DFT results

## BAl<sub>2</sub>AsSb<sub>2</sub> in I-4m2, #119
TPSS results
remark: doubtful: it includes the strain energy of another functional's geometry
formation energy: 0.1 eV/atom

## B2 MgY
PET-OMAD-S (machine-learned potential) results
formation energy: -0.1 eV/atom
experiment: formation enthalpy -25.2 kJ/mol, or -0.1306 eV/atom (powder)

## LiI in Fm-3m
PBEsol+SOC results
remark: doubtful: it includes the strain energy of another functional's geometry
formation energy: -1.4 eV/atom
experiment: formation enthalpy -64.6 kcal/mol (NaCl type, 298 K)

## IrCdSi<sub>3</sub> in I4mm, #107
DFT (PBEsol) results
formation energy: -0.2 eV/atom

## Tl<sub>2</sub>MgY<sub>3</sub> in P-3m1, #164
DFT (LDA) results
formation energy: -0.4 eV/atom

## ordered Sc<sub>0.5</sub>In<sub>0.5</sub>N in P4/mmm, #123
DFT (PBEsol) results
formation energy: -0.9 eV/atom

## K3LiBr4 in Pm-3m
DFT (r2SCAN) results
formation energy: -1.9 eV/atom

## NiRuSi<sub>2</sub> in P4/mmm, #123
DFT (PBEsol) results
formation energy: -0.5 eV/atom

## D022 vanadium trialuminide
DFT (LDA) results
formation energy: -0.3 eV/atom
experiment: formation enthalpy -111 kJ/mol (at 298 K, by calorimetry)

## Hf2TiC3 in P-3m1
DFT (PBE) results
formation energy: -1.0 eV/atom

## TiNbCN in P3m1, #156
SevenNet-0 (machine-learned potential) results
formation energy: -0.8 eV/atom

## ZnCdSeTe in R3m, #160
DFT (PBEsol) results
formation energy: -0.4 eV/atom

## β-AgI in P63mc
PW91 results
formation energy: -0.4 eV/atom
experiment: formation enthalpy -61.84 kJ/mol, or -0.32046 eV/atom (iodargyrite, 298 K)

## Ag<sub>3</sub>Mg<sub>2</sub>Li in P-3m1, #164
PBE+D4 results
formation energy: -0.2 eV/atom

## HfZr<sub>2</sub>C<sub>3</sub> in P-3m1, #164
PET-OMat-S (machine-learned potential) results
formation energy: -0.9 eV/atom

## Al<sub>2</sub>RhRu in P4/mmm, #123
DFT (r2SCAN) results
formation energy: -1.0 eV/atom

## NiAl in P-3m1, #164
DFT (PBEsol) results
formation energy: -0.2 eV/atom
experiment: NiAl (CsCl type, Pm-3m): formation enthalpy -28.3 kcal/mol (298 K)

## HgMg<sub>2</sub>SSe<sub>2</sub> in I-4m2, #119
DFT (r2SCAN) results
remark: doubtful: it includes the strain energy of another functional's geometry
formation energy: -1.1 eV/atom

## ReGa2 in P63/mmc
DFT (PBEsol) results
formation energy: 0.3 eV/atom

## ordered W<sub>0.25</sub>Mo<sub>0.75</sub> in P2/m, #10
DFT (LDA) results
formation energy: 0.0 eV/atom

## ZnSe (zinc selenide) in Fm-3m, #225
rSCAN results
formation energy: -0.5 eV/atom
experiment: ZnSe (stilleite, F-43m): formation enthalpy -39.1 kcal/mol, or -0.848 eV/atom (298 K)

## TiAgPtRu in F-43m, #216
DFT (r2SCAN) results
formation energy: -0.2 eV/atom

## Al<sub>4</sub>CuPt in I422, #97
optB88-vdW results
formation energy: -0.5 eV/atom

## Ir<sub>3</sub>Nb in Pm-3m, #221
DFT (r2SCAN) results
remark: doubtful: it includes the strain energy of another functional's geometry
formation energy: -0.7 eV/atom

## CsCl-type PdCa in Pm-3m, #221
rSCAN results
remark: doubtful: it includes the strain energy of another functional's geometry
formation energy: -0.6 eV/atom

## ZrVC<sub>2</sub> in P-6m2, #187
PET-OMat-S (machine-learned potential) results
formation energy: -0.3 eV/atom

## alpha-NaFeO2-type potassium bismuth sulfide
WC results
remark: doubtful: it includes the strain energy of another functional's geometry
formation energy: -0.8 eV/atom

## CdTi<sub>3</sub>C in Pm-3m, #221
DFT (LDA) results
formation energy: -0.5 eV/atom

## VNbN<sub>2</sub> in P-6m2, #187
DFT (r2SCAN) results
formation energy: -1.2 eV/atom

## Os<sub>3</sub>RuSi<sub>4</sub> in Im-3m, #229
DFT (PBEsol) results
formation energy: -0.5 eV/atom

## LiAsF<sub>6</sub> (lithium hexafluoroarsenate) in R-3, #148
PET-MAD-S 1.6+D3(BJ) (machine-learned potential) results
formation energy: -2.6 eV/atom

## hafnium nickel tin half-Heusler
DFT (r2SCAN) results
formation energy: -0.7 eV/atom